First-principles data

Crystal & Symmetry & Method & Bulk modulus B_0 [GPa] & experiment \\
\hline
monoclinic MnHg2In4Pb2 & C2/m, no. 12 & r2SCAN & 44 & - \\
orthorhombic Ba2ZnP2 & Ibam, no. 72 & r2SCAN & 44 & - \\
orthorhombic W3NiB3 & Cmcm, no. 63 & r2SCAN & 352 & - \\
Bi2TeSe & R-3m & r2SCAN+rVV10 & 57 & - \\
rhombohedral FeCrO3 & R3c, no. 161 & r2SCAN+U & 224 & - \\
cubic Zr3Pb & Pm-3m, no. 221 & r2SCAN+rVV10 & 103 & - \\
tetragonal AlGeTaO6 & P42nm, no. 102 & r2SCAN & 245 & - \\
monoclinic Sn2SiS4 & P21/c, no. 14 & r2SCAN+rVV10 & 17 & - \\
cubic Ag3Ge5As6 & I-43m, no. 217 & r2SCAN & 63 & - \\
BiNbO4 & P2/c & r2SCAN+rVV10 & 143 & - \\
PrNiIn4 & Cmcm & r2SCAN & 74 & - \\
tetragonal BiIn2S4 & P4/nnc, no. 126 & r2SCAN & 19 & - \\
tetragonal ordered Hg0.5Cd0.5SnP2 & I-4, no. 82 & r2SCAN+rVV10 & 68 & - \\
monoclinic Ba3Cr2O8 & C2/c, no. 15 & r2SCAN+U & 78 & - \\
LaRhS3 & Pnma & r2SCAN+rVV10 & 104 & - \\
Cu3Sn & I4/mmm & r2SCAN & 126 & Cu3Sn (Pmmn): bulk modulus 113.8 GPa (ultrasonic pulse-echo) \\